{"formula": "ScZnInO4", "sg": "R3m", "case": "+1% biaxial strain in the (0001) plane", "xc": "LDA", "atomic volume [A^3/atom]": 12}
{"formula": "GeC", "sg": "Cm", "xc": "PET-OMat-S (machine-learned potential)", "atomic volume [A^3/atom]": 14}
{"formula": "CuAu-ordered Ga₂AsSb", "sg": "P4̄m2", "case": "+1.2% biaxial strain in the (001) plane", "xc": "MACE-MPA-0 (machine-learned potential)", "lowest zone-center optical phonon frequency (negative if imaginary) [1/cm]": 65.21}
{"formula": "ZrTiInC", "sg": "P-6m2", "xc": "PET-OMat-S (machine-learned potential)", "lowest zone-center optical phonon frequency (negative if imaginary) [1/cm]": 59.81}
{"formula": "RhCu", "sg": "P-6m2", "case": "on the lattice of NiCu", "xc": "PW91", "density of electronic states g(E) within roughly 0.2 eV on either side of the Fermi level [states/eV per atom]": 1.267, "mean magnitude of the group velocity on the Fermi surface [10⁵ m/s]": 2.996}
{"formula": "SnNiCu₂", "sg": "F4̄3m", "case": "at 10 GPa", "xc": "r2SCAN", "density of electronic states g(E) within roughly 0.2 eV on either side of the Fermi level [states/eV per atom]": 0.333, "mean magnitude of the group velocity on the Fermi surface [10⁵ m/s]": 9.487}
{"formula": "Ni₂AsBi", "sg": "P6̄m2", "xc": "PBEsol", "a [Å]": 3.813, "length of lattice vector c [Å]": 5.204, "crystal density [g/cm³]": 10.17, "average nearest-neighbor distance [Å]": 2.466, "minimum first-shell coordination distance d_min of As [Å]": 2.501, "longest As bond length in the first coordination shell [Å]": 2.501}
{"formula": "Ni₄Ir₂FeGe", "sg": "P4/mmm", "case": "-0.5% biaxial strain in the (100) plane", "xc": "PBE", "computed E_gap [eV]": 0.0}
{"formula": "VSi", "sg": "Cmmm", "case": "on the lattice of TiSi", "xc": "PBEsol", "density of electronic states g(E) within roughly 0.2 eV on either side of the Fermi level [states/eV per atom]": 0.987}
{"formula": "Al4Ga3As7", "sg": "R3m", "case": "R3m order with 29% unlike pairs", "xc": "PBE", "computed minimum direct band gap [eV]": 0.779}
{"formula": "Al₄GaP₅", "sg": "Imm2", "case": "+0.5% uniaxial strain along [010]", "xc": "PBE", "atomic volume [A^3/atom]": 21}
{"formula": "NbTaN₂", "sg": "P6̄", "case": "-2.4% biaxial strain in the (0001) plane, other dimensions held", "xc": "PBE", "computed E_gap [eV]": 0.0}
{"formula": "ScGaN₂", "sg": "P4̄m2", "xc": "PET-OMat-S (machine-learned potential)", "atomic volume [A^3/atom]": 13}
{"formula": "NbHf₃O₈", "sg": "Pm3̄m", "case": "at 3 GPa", "xc": "PBEsol", "a [Å]": 5.004, "crystal density [g/cm³]": 10.02, "average nearest-neighbor distance [Å]": 2.158, "minimum first-shell coordination distance d_min of O [Å]": 2.154, "longest O bond length in the first coordination shell [Å]": 2.171, "volume change [%]": -1.062}
{"formula": "Al₄P₃As", "sg": "Cm", "xc": "PBE", "harmonic average of the effective mass of holes over crystal directions [m₀]": 0.318, "Hill shear modulus [GPa]": 45.22, "isotropic Young's modulus in the Voigt–Reuss–Hill (VRH) scheme [GPa]": 113.8, "Poisson's ratio (Voigt–Reuss–Hill average)": 0.259, "estimated Vickers hardness (empirical correlation) [GPa]": 6.828}
{"formula": "Cu₃TeS₃Cl", "sg": "R3m", "case": "+1% biaxial strain in the (11-20) plane", "xc": "r2SCAN", "atomic volume [A^3/atom]": 20, "expt.": "unstrained Cu3TeS3Cl (R3m): volume 20.34 Å³/atom (293 K, diffraction)"}
{"formula": "HfSiC₂", "sg": "P3m1", "case": "-3% biaxial strain in the (0001) plane", "xc": "PET-MAD-S 1.6 (machine-learned potential)", "atomic volume [A^3/atom]": 12}
{"formula": "BeCd₃S₂Se₂", "sg": "Cmm2", "xc": "r2SCAN", "ΔEf [eV atom⁻¹]": -0.8}
{"formula": "SrBaHf2O6", "sg": "Cmmm", "case": "on the lattice of SrBaTi2O6", "xc": "HSE06", "computed E_gap [eV]": 5.4}
{"formula": "Al₄NPAs₂", "sg": "Pmm2", "xc": "PBE+D3(BJ)", "atomic volume [A^3/atom]": 20}
{"formula": "Pt₄Ru", "sg": "I4/mmm", "case": "+0.75% biaxial strain in the (001) plane", "xc": "PBE", "atomic volume [A^3/atom]": 15}
{"formula": "W5Ge3Si7", "sg": "Fmm2", "case": "-1% uniaxial strain along [100]", "xc": "PBE", "a [Å]": 4.572, "b [Å]": 23.11, "length of lattice vector c [Å]": 8.006, "crystal density [g/cm³]": 10.47, "average nearest-neighbor distance [Å]": 2.621, "minimum first-shell coordination distance d_min of Ge [Å]": 2.624}
{"formula": "CoVSi", "sg": "F4̄3m", "case": "+2% uniaxial strain along [001]", "xc": "AM05", "lowest zone-center optical phonon frequency (negative if imaginary) [1/cm]": 299.9}
{"formula": "AlInSc₂N₄", "sg": "R3̄m", "xc": "PBEsol", "electron effective mass m* [m₀]": 0.52}